Within GW (G0W0 from PBE), ZnSnO2 (zinc tin oxide) (P4mm) is found to have a calculated band gap of 2.34 eV. Within GW (G0W0 from PBE), CuLuNI (P3m1) (remark: doubtful) is found to have a calculated band gap of 1.58 eV. In the lab, unstrained Cr2CdS4 (Fd-3m) shows an optical gap of 1.57 eV (optical absorption edge at room temperature). Cr2CdS4 thiospinel (+1% biaxial strain in the (001) plane) was studied in HSE06 hybrid DFT, where its calculated band gap equals 1.95 eV. As measured, CuTaO3 (R-3c) has a band gap of 2.23 eV (powder, diffuse reflectance). CuTaO3 (copper tantalum oxide) (R-3c) was studied in DFT (PBEsol), where its calculated band gap equals 0.74 eV. Within DFT (PBE), MnZnSn2O6 (manganese zinc tin oxide) (R3) is found to have a calculated band gap of 0.00 eV. Within DFT (PBE), In4PSb3 (P3m1) is found to have a calculated band gap of 0.00 eV. When Cd (P63/mmc) is measured, the band gap is 0 eV (a metal, no gap). Within DFT (PBEsol), hcp Cd (P63/mmc) is found to have a calculated band gap of 0.00 eV. Within HSE06 hybrid DFT, In5NP3As (P1) (Cm order) is found to have a calculated band gap of 0.00 eV. When unstrained SiC (6H) is measured, the band gap is 3.02 eV (at low temperature). SiC (P63mc) (+1.6% biaxial strain in the (0001) plane) was studied in HSE06@PBE, where its calculated band gap equals 2.84 eV. Within AM05, Hf3ZrN2 (hafnium zirconium nitride) (Amm2) (at 10 GPa) is found to have a calculated band gap of 0.00 eV. Within rev-vdW-DF2, GeGa2Te4 (R3m) (+1.6% biaxial strain in the (0001) plane, other dimensions held) is found to have a calculated band gap of 0.00 eV. Within DFT (PBE), RhAuPb4 (I422) (+2% biaxial strain in the (001) plane) is found to have a calculated band gap of 0.00 eV. Within r2SCAN meta-GGA, Co2C (Pnnm) (+3% shear strain between [001] and [010]) is found to have a calculated band gap of 0.00 eV. Within DFT (PBEsol), GeBiSbS4 (I-4m2) (at 8 GPa) is found to have a calculated band gap of 0.00 eV. In the lab, MoSSe (P3m1) shows an optical gap of 1.78 eV (film, 1 layer, 0 K, photoluminescence of the neutral exciton). Within PBE+D3(BJ), MoSSe (P-3m1) (P-3m1 order with 25% unlike pairs) (remark: doubtful: the gap is so narrow that the bands may be crossed or inverted) is found to have a calculated band gap of 0.07 eV. ZrPt3Se8 (zirconium platinum selenide) (P2/m) (at 6 GPa) was studied in r2SCAN+rVV10, where its calculated band gap equals 0.00 eV. Within HSE06@PBE, PI3 (R-3) is found to have a calculated band gap of 2.65 eV. Within HSEsol, Sr2AlTaO6 (C2/m) (+3% uniaxial strain along [010]) is found to have a calculated band gap of 4.95 eV. Within HSE06@PBE, SrCdF4 (strontium cadmium fluoride) (P4/mmm) is found to have a calculated band gap of 6.19 eV. LuAlTa2Se8 (lutetium aluminum tantalum selenide) (Cm) was studied in HSE06 hybrid DFT, where its calculated band gap equals 1.07 eV. In experiments on unstrained TlBr (CsCl type, Pm-3m), the band gap is 2.7 eV (approximate). rocksalt TlBr (+2.4% uniaxial strain along [001], other dimensions held) was studied in DFT (PBEsol), where its calculated band gap equals 1.92 eV. Experiment gives Ta2PdS6 (C2/m) a band gap of 0.82 eV (nanostructure, 3 layers). Within PBE+D3(BJ), Ta2PdS6 (tantalum palladium sulfide) (C2/m) (+3% uniaxial strain along [010], other dimensions held) is found to have a calculated band gap of 0.00 eV. When SiSe2 (phase not stated) is measured, the band gap is 2.4 eV. SiSe2 (P63/mmc) was studied in HSE06 hybrid DFT, where its calculated band gap equals 0.00 eV. A 2D sheet of VTiP2S6 was studied in DFT-LDA, where its calculated band gap equals 0.00 eV. Within SCAN, a sheet of Mo2S3Se (+0.75% uniaxial strain along a shortest lattice vector) is found to have a calculated band gap of 1.56 eV. GaB3N4 (Imm2) (at 3 GPa) was studied in HSE06@PBE, where its calculated band gap equals 2.58 eV. Within DFT (PBEsol), IrCo2 (P-3m1) (at 5 GPa) (remark: not the ground state) is found to have a calculated band gap of 0.00 eV. Na3AgS2 (Ibam) was studied in HSE06@PBE, where its calculated band gap equals 3.30 eV. Within DFT (PBEsol), InAgPBr (I212121) (at 4 GPa) is found to have a calculated band gap of 0.56 eV. Within PBE0@PBE, HfPtS4 (hafnium platinum sulfide) (P2/m) (-3.6% biaxial strain in the (100) plane, other dimensions held) is found to have a calculated band gap of 1.57 eV. Within HSE06 hybrid DFT, HfZrO4 (hafnium zirconium oxide) (P-4m2) is found to have a calculated band gap of 5.91 eV. Within PBE0@PBE, CsSrBr3 (cesium strontium bromide) (Pnma) is found to have a calculated band gap of 6.39 eV.